1. Nb3VTe8, sheet: WC (remark: not the ground state) N(E) within ~0.4 eV of EF 0.582 states/eV per atom, spin polarization P close to the Fermi level 3.37 %, maximum site-projected spin moment 1.606 μ_B
2. triclinic K2Al2Se3S in P1, No. 1: HSE06 theoretical density 2.756 g/cm3, average nearest-neighbor distance 2.561 Å, a 6.031 Å, lattice parameter b 6.928 Å, length of lattice vector c 6.965 Å, mean bond length at the S site for 2-fold coordination 2.251 Å
3. tetragonal W8Cr in I4/mmm, No. 139: PBEsol elastic modulus C33 532.3 GPa, elastic modulus C44 141.0 GPa, Poisson's ratio (Voigt–Reuss–Hill average) 0.294, longitudinal wave speed cL in a polycrystal 5.295 km s⁻¹, polycrystalline transverse sound velocity 2.857 km s⁻¹, ΘD (elastic) 382.9 K
4. rock-salt PbTe in Fm-3m, Ni substituting for Pb, 1 in 16: r2SCAN computed maximum gap around the Fermi energy 0.491 eV, computed E_gap (HOMO-LUMO) 0.491 eV [measured: undoped PbTe (rock salt, Fm-3m): band gap 0.32 eV (300 K, earlier experiment)]
5. rhombohedral ordered Ta0.2Nb0.8C in R-3m, No. 166: BEEF-vdW N(E) within ~0.4 eV of EF 0.365 states/eV per atom
6. orthorhombic SrCa2Ir in Cmcm, No. 63, neutral Sr-on-Ca antisite defect, 24-atom cell: LDA N(E) within ~0.4 eV of EF 0.505 states/eV per atom
7. BiAlO3, (100) film, about 8 Å thick (on the ordered crystal's own axes), with Sc for the outermost Bi: PBEsol ionization potential 6.0 eV
8. orthorhombic MgPdF4 in Cmmm, No. 65, (010) surface plane, 10.0 Å film: HISS E_vac − EF 5.9 eV
9. tetragonal Sr2PtNi3Sb4 in P-4m2, No. 115, neutral Sb vacancy defect (site 1 of 3), 30-atom cell: optB88-vdW N(E) within ~0.4 eV of EF 0.597 states/eV per atom
10. monoclinic ordered Sn0.5Ge0.25Si0.25 in Pm, No. 6: PBEsol bulk modulus B0 56 GPa
11. trigonal PdPtNiTe6 in P312, No. 149: BEEF-vdW N(E) within ~0.4 eV of EF 0.510 states/eV per atom, formation energy referenced to the P-31m phases of Pd2NiTe6 and Pt2NiTe6 1.748 meV atom⁻¹
12. rhombohedral HgZn2S2Se in R3m, No. 160: LDA (remark: doubtful: it includes the strain energy of another functional's geometry) formation enthalpy -0.5 eV per atom
13. tetragonal CrMn2Si in P4/mmm, No. 123: HSE06 (remark: doubtful: a missing or small moment may come from starting with too little spin, or none) N(E) within ~0.4 eV of EF 0.246 states/eV per atom
14. monoclinic Cu4C4N4TeSeS2 in Cm, No. 8: GW (G0W0 from HSE06) computed bandgap 3.4 eV
15. triclinic La6P3As2Bi in P-1, No. 2, neutral As self-interstitial, 36-atom cell, from the pure elements: HSE06 (remark: doubtful: it includes the strain energy of another functional's geometry) E_form 1.3 eV
16. trigonal Ba2SrS3 in P-3m1, No. 164, (10-10) surface plane, 15.2 Å film: HSEsol conduction band minimum below the vacuum level 2.1 eV